DFT results

r2SCAN+U run on MnPtSbO6 (C2/c, no. 15) finished: magnetisation = 0.47 T
r²SCAN run on La6IrAg2 (P2_1/c, no. 14) finished: magnetisation = 0.044 T, spin polarisation at Fermi level = -3 %
r²SCAN run on CoMn2Se4 (C2/m, no. 12) finished: magnetisation = 0.79 T, spin polarisation at Fermi level = 100 %
r2SCAN+U run on KCeP4O12 (P2_1, no. 4) finished: magnetisation = 0.046 T
r²SCAN run on EuAl4 (I4/mmm, no. 139) finished: magnetisation = 0.78 T, spin polarisation at Fermi level = 20 %; vs experiment: saturation moment per atom = 1.36 μB (tetragonal BaAl4-type, single crystal, in a saturating field, 2 K, magnetisation versus field)
r²SCAN run on MnNi6Pt5 (Cmmm, no. 65) finished: magnetisation = 0.80 T, spin polarisation at Fermi level = -61 %
r2SCAN+U+rVV10 run on KSrMoCl6 (P-31c, no. 163) finished: magnetisation = 0.13 T
r²SCAN run on Mg2Ni3Ir (R-3m, no. 166) finished: magnetisation = 0.066 T, spin polarisation at Fermi level = 6 %
r²SCAN run on ScFe4In (F-43m) finished: magnetisation = 1.26 T, spin polarisation at Fermi level = -34 %
r2SCAN+U run on RbNa2CeCl6 (R3) finished: magnetisation = 0.039 T
r²SCAN run on Rb2Mg3NbF12 (R-3m, no. 166) finished: magnetisation = 0.042 T
r²SCAN run on Co3Al (Pmmn, no. 59) finished: magnetisation = 1.21 T, spin polarisation at Fermi level = -50 %
r2SCAN+rVV10 run on Ce(NH3)6(BH4)3 (P2_12_12, no. 18) finished: magnetisation = 0.037 T
r2SCAN+U run on LaCu3Pd4O12 (Im-3, no. 204) finished: magnetisation = 0.17 T, spin polarisation at Fermi level = -5 %
r²SCAN run on Ca3ScMg4 (P4/mmm, no. 123) finished: magnetisation = 0.013 T, spin polarisation at Fermi level = -4 %
r²SCAN run on SrAl(PO4)2 (P-3m1, no. 164) finished: magnetisation = 0.077 T, spin polarisation at Fermi level = -86 %